Q: What does MS2 give for orthorhombic AgPb4 (Ccce)?
A: The mean density of states in a window of roughly ±0.4 eV centred on E_F is 0.462 states/eV per atom.

Task: estimate the r2SCAN result for the tetragonal WMoN(110) surface (I41md) (6.0 Å thick film) (remark: doubtful: it includes the strain energy of another functional's geometry).
Answer: E_surf 2.9 J/m2

Q: What does PBEsol give for the trigonal NiCuAl3(11-20) surface (P3m1) (4.1 Å thick film)?
A: The work function is 4.7 eV.

Task: estimate the LDA result for a phosphorus-for-oxygen substitution (next to 1 Hf and 1 Ta) in tetragonal Ba2HfTaO6 (P4/mmm) (sublattice concentration 1/18).
Answer: mean density of states in a window of roughly ±0.4 eV centred on E_F 0.160 states/eV per atom

Task: estimate the rev-vdW-DF2 result for an isolated sheet of monoclinic LiFeI4 (C2/m) (thickness 1 layer).
Answer: average nearest-neighbour interatomic distance 2.773 Å, geometric thickness (center to center of the outermost atoms) 3.273 Å, cell length a 3.964 Å and b 7.002 Å

Q: What does PBE give for monoclinic Cd2HgZn2Se3S2 (Cm)?
A: The directional harmonic mean hole mass ⟨1/m_h*⟩⁻¹ is 0.152 m0 and the energy relative to the composition-weighted average of Cd2HgZn2S5 and Cd2HgZn2Se5 in their Cm forms is -0.439 meV/atom.

Q: What does PET-OMat-S (machine-learned potential) give for a neutral P vacancy in SnP3 (R-3m) (32-atom cell, Sn-rich)?
A: The defect formation energy is 1.2 eV.

Task: estimate the r2SCAN result for orthorhombic MgCdHgTe3 (Imm2).
Answer: directional harmonic mean hole mass ⟨1/m_h*⟩⁻¹ 0.228 m0

Q: What does r²SCAN+SOC give for triclinic W2MoGeSi5 (P1)?
A: The mean density of states in a window of roughly ±0.4 eV centred on E_F is 0.112 states/eV per atom.

Task: estimate the PBEsol result for the monoclinic ordered In0.75Ga0.25As(010) surface (Cm) (10.6 Å thick film).
Answer: E_vac − E_CBM 4.2 eV

When Ta2O5 (Amm2) is measured, the band gap is 4.0 eV (powder, diffuse reflectance).
Task: estimate the HSE06@PBE result for Ta2O5 (Cmmm).
Answer: computed lowest direct band-gap energy E_dir 4.537 eV

Task: estimate the PBEsol+D3 result for orthorhombic ordered AlAs0.25Sb0.75 (Amm2).
Answer: computed band gap 0.5 eV

Q: What does PBE give for orthorhombic ordered Mg0.25Zn0.75O (Amm2)?
A: The atomic volume is 13 Å3/atom.

When NiSi2 (Fm-3m) is measured, the work function is 5.03 eV.
Task: estimate the PBE result for the CaF2-type NiSi2(111) surface (9.3 Å thick film).
Answer: work function 4.5 eV

Task: estimate the PBE+D3(BJ) result for monoclinic MgCaCl4 (P2/m).
Answer: cell length a 6.154 Å, b 3.840 Å, cell length c 6.713 Å, theoretical density 2.311 g cm⁻³, average nearest-neighbour interatomic distance 2.551 Å and cell angle beta (conventional cell) 110.9 °

Q: What does r2SCAN give for monoclinic Na3LiNb4O12 (C2)?
A: The mean high-frequency relative permittivity is 3.659 and the orientationally averaged refractive index in the long-wavelength limit is 1.913.

Q: What does PET-MAD-S 1.6 (machine-learned potential) give for a neutral selenium self-interstitial in hexagonal MoSeTe (P63mc) (24 atoms per supercell, pure elements as reference) (remark: doubtful: it includes the strain energy of another functional's geometry)?
A: The defect formation energy is 3.1 eV.

Q: What does MACE-MPA-0+D3(BJ) (machine-learned potential) give for monoclinic In5GaP6 (Pm)?
A: The atomic volume is 25 Å3/atom.

As measured, MgCuAl2 (Cmcm) has a volume of 16.55 Å³/atom (diffraction).
Q: What does PBE give for S-phase MgCuAl2?
A: The atomic volume is 17 Å3/atom.

Task: estimate the PBE result for hexagonal TiMoN2 (P-6m2).
Answer: lowest optical phonon frequency at Γ (imaginary shown as negative) 165.2 cm^-1

Q: What does PBE give for a neutral missing zirconium atom in trigonal ZrTaAlC (P-3m1) (cell size N_atoms = 32)?
A: The average outward breathing displacement of the defect's nearest neighbours is 0.096 Å and the largest displacement magnitude among host-lattice atoms is 0.098 Å.

In the lab, Nb (Im-3m) shows a mean surface energy of 2.1 J/m² (high temperature, printed temperature unit doubtful).
Task: estimate the PBE result for the body-centered cubic Nb(001) surface (11.4 Å thick film) (remark: doubtful: it includes the strain energy of another functional's geometry).
Answer: E_surf 2.4 J/m2

Q: What does r2SCAN give for Sb substituting for Ge in LiAlGe (F-43m) (1 in 16)?
A: The mean density of states in a window of roughly ±0.4 eV centred on E_F is 0.091 states/eV per atom.

Q: What does PET-MAD-S 1.6 (machine-learned potential) give for a neutral missing sulfur atom in a sheet of NbS2 (36-atom supercell, Nb-rich conditions)?
A: The defect formation energy is -0.1 eV.